* lanthanum(III) tungstate (space group C2/c), Cd at the La position, sublattice concentration 1/4: HSE06 calculated widest gap near the Fermi level 2.980 eV, calculated gap between filled and empty levels 2.392 eV, net spin moment of the cell 1 μB, largest spin moment on one atom 0.671 μB
* hafnium germanate (space group I41/a), Ru at the Hf position, sublattice concentration 1/4: AM05 (remark: doubtful) calculated widest gap near the Fermi level 0.655 eV
* KNbO3 (space group Fd-3m): optB88-vdW calculated widest gap near the Fermi level 2.942 eV, calculated gap between filled and empty levels 2.942 eV
* GaAl3P4 (space group Pmm2), neutral Al antisite on the Ga site, in-plane biaxial strain of -0.75%, (100) orientation (pseudocubic {110}), 32-atom simulation cell: evGW0@r2SCAN calculated widest gap near the Fermi level 2.255 eV, calculated gap between filled and empty levels 2.255 eV
* α-PbO2-type GeO2 (space group Pbcn), Au substituting for Ge, 1 in 16: DD-RSH-CAM calculated widest gap near the Fermi level 3.786 eV, calculated gap between filled and empty levels 3.786 eV, net spin moment of the cell 1 μB, largest spin moment on one atom 0.447 μB [experiment: undoped GeO2 (rutile, P42/mnm): band gap 4.68 eV (10 K, optical absorption)]
* PdCuGaO4 (space group Imma): HSE06 calculated widest gap near the Fermi level 0.983 eV, calculated gap between filled and empty levels 0.983 eV
* magnesium orthogermanate (space group Imma), Ti at the Ge position, sublattice concentration 1/4: HSE06 calculated widest gap near the Fermi level 4.656 eV, calculated gap between filled and empty levels 4.656 eV [experiment: Mg2GeO4 (spinel, Fd-3m): optical gap 5.1 eV (film, spectroscopic ellipsometry)]
* CdAt3 (space group C2), Te at the At position (site 1 of 4), sublattice concentration 1/24: LDA calculated widest gap near the Fermi level 0.790 eV, calculated gap between filled and empty levels 0.292 eV
* HfGe3O8 (space group P2/m), neutral vacant O site (site 1 of 4), periodic cell with 48 atoms: B3PW91 calculated widest gap near the Fermi level 2.643 eV, calculated gap between filled and empty levels 2.643 eV
* InGa3P4 (space group P-4m2): PBE0+SOC calculated widest gap near the Fermi level 2.795 eV, calculated gap between filled and empty levels 2.795 eV
* SrZnC2O6 (space group R-3), Se substituting for O, 1 in 24: r²SCAN calculated widest gap near the Fermi level 3.716 eV, calculated gap between filled and empty levels 3.716 eV
* zircon-type LuVO4 (space group I41/amd): TM calculated widest gap near the Fermi level 3.074 eV, calculated gap between filled and empty levels 3.074 eV [experiment: band gap 3.8 eV (single crystal)]
* stannite-type Cu2HgSiTe4, C at the Si position, sublattice concentration 1/4: HSE06 calculated widest gap near the Fermi level 0.513 eV, calculated gap between filled and empty levels 0.513 eV
* FrKCl2 (space group R-3m), Ba at the K position, sublattice concentration 1/7: HSE06 (remark: doubtful: the moment doesn't fit the electron count, so bands are partly filled on this k-mesh) calculated widest gap near the Fermi level 5.381 eV, calculated gap between filled and empty levels 0.000 eV, net spin moment of the cell 0.750 μB, largest spin moment on one atom 0.108 μB
* Al2NP (space group Pmc21), C at the N position, sublattice concentration 1/16: HSE06 calculated widest gap near the Fermi level 1.157 eV, calculated gap between filled and empty levels 0.000 eV
* Zr3TiO8 (space group I-42m), neutral Ti antisite on the Zr site (8-fold site), periodic cell with 24 atoms: PBE0 calculated widest gap near the Fermi level 4.734 eV, calculated gap between filled and empty levels 4.734 eV
* KAuCdS2 (space group P2/c), P at the S position, sublattice concentration 1/12: HISS (remark: doubtful) calculated widest gap near the Fermi level 1.672 eV
* ThCoSb (space group F-43m), Pt substituting for Co, 1 in 8: HSE06 calculated widest gap near the Fermi level 1.077 eV, calculated gap between filled and empty levels 0.000 eV
* InAl4P4As (space group Imm2): HSE06 calculated widest gap near the Fermi level 1.946 eV, calculated gap between filled and empty levels 1.946 eV
* GaAl3B2P6 (space group C2), Ge at the P position (next to 2 Al and 2 B), sublattice concentration 1/18: HSE06 (remark: doubtful) calculated widest gap near the Fermi level 0.429 eV
* Zn6S3Se2Te (space group Cm), P at the S position (site 2 of 3), sublattice concentration 1/9: OFR2 calculated widest gap near the Fermi level 1.370 eV, calculated gap between filled and empty levels 0.000 eV
* scheelite calcium tungsten oxide, Mg at the Ca position, 10% Mg doping: PBEsol calculated widest gap near the Fermi level 3.995 eV, calculated gap between filled and empty levels 3.995 eV
* K2BaCd2Te4 (space group P-1), Hg substituting for Cd, 1 in 6: DD-RSH-CAM calculated widest gap near the Fermi level 2.391 eV, calculated gap between filled and empty levels 2.391 eV
* Zr2TiGeO8 (space group C2/m), neutral vacant O site (next to 1 Ge, 1 Ti and 1 Zr), periodic cell with 36 atoms: LDA calculated widest gap near the Fermi level 1.160 eV, calculated gap between filled and empty levels 1.160 eV